Simulation summary

According to HSE06@PBE, a sheet of W2SSe3 (+0.8% uniaxial strain in its plane, at right angles to a shortest lattice vector) has a computed E_g (direct) of 2.011 eV.

According to PBE, rock-salt magnesium selenide has a K_0 of 61 GPa. Experimentally, it has a bulk modulus of 62.8 GPa (powder, energy-dispersive X-ray diffraction under pressure).

According to r2SCAN, beta′-AgZn [Pm-3m] (-1.5% (001) biaxial strain) has an average volume per atom of 16 Å^3/atom. Experiment gives unstrained AgZn (Pm-3m) a volume of 15.72 Å³/atom (diffraction).

At the r2SCAN level, Sr2MgWO6 [I4/m] (-3% biaxial strain in the (001) plane) (remark: without LO-TO splitting) shows an ω_max(Γ) of 883 cm-1. Measurements on unstrained Sr2MgWO6 (I4/m) find a highest zone-centre phonon of 857 cm⁻¹ (powder, Raman).

At the r2SCAN level, Zn4GeSiO8 [P3m1] shows an average volume per atom of 11 Å^3/atom.

According to MACE-MPA-0 (machine-learned potential), InGaPAs [Pc] (ordered, space group P1, 50% unlike pairs) has an E_form of -0.3 eV atom⁻¹.

According to PBEsol, La2TiO5 [Pnma] (-1% biaxial strain in the (001) plane) has an electron band mass of 2.05 m_0.

According to PBEsol, MoWN2 [Pmm2] has a min. optical phonon freq. at Γ (imag. as negative) of 110.8 cm-1.

According to r2SCAN, HfZrTi2O8 [Pmmm] has a computed bandgap energy of 2.3 eV.

According to PBEsol, PtNi2 [Immm] ([100] axis strained uniaxially by -3%) has a total magnetic moment per atom of 0.6 μB/atom.

At the rev-vdW-DF2 level, Al3B5N8 [Imm2] shows an a-axis length of 2.703 Å, a cell parameter along the b axis of 24.82 Å, a cell parameter along the c axis of 4.848 Å, a crystal density of 2.522 g/cm³ and an average nearest-neighbor distance of 1.523 Å.

At the PBE+D3(BJ) level, NbWMoS6 [Cm] shows an average volume per atom of 17 Å^3/atom.

At the PBE level, InAlGa2Sb4 [Cm] shows an average Sb-site bond length (4 nearest neighbors) of 2.740 Å.

According to MACE-MPA-0 (machine-learned potential), In2GaAlS6 [R3] has a C44 of 18.81 GPa, a ν (Hill average) of 0.359, a polycrystalline longitudinal sound velocity of 5.163 km/s, a transverse elastic wave velocity in the polycrystal of 2.422 km/s and an elastic Debye temperature θ_D of 297.2 K.

According to PBEsol, KBiO2 [R-3m] has a hole conductivity effective mass (directional harmonic mean) of 2.506 m_0.

According to LDA, GaAl5N5P [P3m1] has an E_form of -1.3 eV atom⁻¹.

According to PBE, copper [Fm-3m] has an average DOS within approximately ±0.2 eV of the Fermi level of 0.305 states/eV per atom, an avg. Fermi velocity v_F of 10.88 10⁵ m/s, a modulus of rigidity (Hill average) of 49.66 GPa, a polycrystalline Young's modulus (Hill) of 133.1 GPa, a C11 of 173.1 GPa and a C12 of 121.8 GPa. Experiment gives Cu (Fm-3m) a shear modulus of 48.3 GPa (fcc), a Young's modulus of 124 GPa (bulk), a C11 of 168 GPa (fcc, single crystal, 298 K) and a C12 of 121.4 GPa (A1, single crystal, 298 K, adiabatic).

According to PBEsol, Sn2SeS3 [R-3m] has an average volume per atom of 24 Å^3/atom.

According to r2SCAN+rVV10, Sn3C2Ge [Imm2] has an average DOS within approximately ±0.2 eV of the Fermi level of 0.071 states/eV per atom.

According to PBE, CoAuGe2 [Pmn21] (-3% uniaxial strain along [100]) has an a-axis length of 3.531 Å, a cell parameter along the b axis of 5.841 Å, a cell parameter along the c axis of 6.195 Å, a crystal density of 10.43 g/cm³, an average nearest-neighbor distance of 2.445 Å and a min. Au–1NN distance of 2.491 Å.

According to SevenNet-0+D3(BJ) (machine-learned potential), Ga8Te3Se3S2 [Cm] has a min. optical phonon freq. at Γ (imag. as negative) of 15.98 cm-1.

At the HSE06@PBE level, Cs4SnS4 [P-43m] shows a computed E_g (direct) of 3.202 eV.

At the PBEsol level, La2YScO6 [Amm2] (at 15 GPa) shows an average volume per atom of 13 Å^3/atom.

According to r2SCAN, Ru4GeSi3 [R3] (remark: doubtful: the gap is so narrow that the bands may be inverted) has an electron band mass of 1.19 m_0.